First-principles data

r2SCAN+rVV10 predicts that NiZrF6 [Fm-3m] has a largest spin moment on one atom of 1.755 μB. DFT (LDA) predicts that a 2D sheet of TiVS4 [P2/m] (2 layers) (remark: doubtful) has a largest spin moment on one atom of 0.000 μB. DFT-r2SCAN predicts that a neutral missing In atom (v_In) (next to 1 As and 3 Sb) in ordered In0.6Ga0.4As0.6Sb0.4 [Cm] (30-atom cell) has a largest spin moment on one atom of 0.124 μB. r2SCAN+rVV10 gives NiFeSb [R3m] a largest spin moment on one atom of 3.296 μB. DFT-r2SCAN predicts that a neutral missing Si atom (v_Si) in ordered Sn0.5Si0.5O2 [C222_1] (24-atom cell) (remark: doubtful) has a largest spin moment on one atom of 1.081 μB. DFT-PBEsol predicts that a neutral La vacancy in LaTeCl [Pnma] (24-atom cell) has a largest spin moment on one atom of 0.194 μB. DFT-PBEsol predicts that the (110) surface of LiVF4 [I41/a] (5.1 Å film) (remark: doubtful: differences from other cells or methods may come from unequal k-meshes, smearings or other settings) has a largest spin moment on one atom of 1.587 μB. DFT-PBEsol gives MnRh2O4 [I4_1/amd] a largest spin moment on one atom of 4.161 μB. HSE03 gives a 2D sheet of AgP2VSe6 [C2] (2 layers) a largest spin moment on one atom of 1.966 μB. DFT-PBEsol predicts that CrMnAs2 [Pmc2_1] has a largest spin moment on one atom of 1.890 μB. WC predicts that Bi replacing Ta (Bi_Ta) in TiTaO4 [Cmmm] (under -1% of biaxial strain in the (100) plane ({110} on the underlying tetragonal axes), 1 in 4) has a largest spin moment on one atom of 0.178 μB. DFT-HSE06 predicts that CaMn2Si4O12 [C2] has a largest spin moment on one atom of 3.332 μB. In experiments on CrBr3 (R-3), the ordered moment is 2.74 μB (for Cr, extrapolated to 0 K, by neutron diffraction, on a powder). DFT (LDA) gives rhombohedral chromium(III) bromide a largest spin moment on one atom of 2.748 μB. DFT (LDA) predicts that BaSrNiWO6 [F-43m] has a largest spin moment on one atom of 1.576 μB. r2SCAN+rVV10 gives a sheet of VCl3 [R-3] (2 layers) a largest spin moment on one atom of 1.849 μB. LDA (VWN)+U predicts that MnPtS4 [P2/m] has a largest spin moment on one atom of 3.474 μB. DFT-PBEsol gives N replacing O (N_O) (next to 4 Y) in Y3ScO6 [P3m1] (1 in 18) (remark: doubtful) a largest spin moment on one atom of 0.550 μB. r2SCAN+rVV10 gives a sheet of NiClI [R3m] (1 layer) a largest spin moment on one atom of 1.463 μB. DFT-r2SCAN predicts that a neutral missing B atom (v_B) in Ni23B6 [Fm-3m] (29-atom cell) has a largest spin moment on one atom of 0.958 μB. HSEsol gives a 2D sheet of cobalt dichloride [P-3m1] (2 layers) a largest spin moment on one atom of 2.660 μB. DFT-PBEsol gives a neutral O vacancy (2-fold site) in ZnWO4 [P2/c] (24-atom cell) a largest spin moment on one atom of 0.398 μB. LAK gives a 2D sheet of Cr2AsPS8 a largest spin moment on one atom of 2.989 μB. As measured, GeCu2O4 (I41/amd) has an ordered moment of 0.89 μB (for Cu, roughly, at 2 K, by neutron diffraction, on a powder). DFT-PBEsol predicts that GeCu2O4 [Fddd] has a largest spin moment on one atom of 0.533 μB. DFT-PBEsol predicts that a neutral missing Zn atom (v_Zn) (site 2 of 2) in Zn3SiGe2N6 [C2/m] (36-atom cell) has a largest spin moment on one atom of 0.001 μB. revPBE+D3(BJ) predicts that Ca16SCl31 [R3m] has a largest spin moment on one atom of 0.444 μB. WC predicts that a 2D sheet of VCrCl6 has a largest spin moment on one atom of 2.737 μB. DFT (LDA) predicts that a neutral Cl vacancy in CsKTeCl6 [F-43m] (36-atom cell) has a largest spin moment on one atom of 0.619 μB. LAK gives As replacing S (As_S) (site 2 of 2) in Mg3S2Se [P3m1] (1 in 8) a largest spin moment on one atom of 0.351 μB. In the lab, CoFe (Pm-3m) shows an ordered moment of 2.9 μB (for Fe, ordered alloy, neutron diffraction and magnetometer). DFT-PBE gives B2 CoFe a largest spin moment on one atom of 2.634 μB. DFT-r2SCAN gives the (11-20) surface of EuZn2PAs [P3m1] (8.2 Å film) a largest spin moment on one atom of 6.581 μB. DFT-PBE predicts that wolframite-type manganese molybdate (remark: not the ground state) has a largest spin moment on one atom of 4.164 μB. DFT-r2SCAN predicts that Ti2NbVO8 [P1] has a largest spin moment on one atom of 1.204 μB.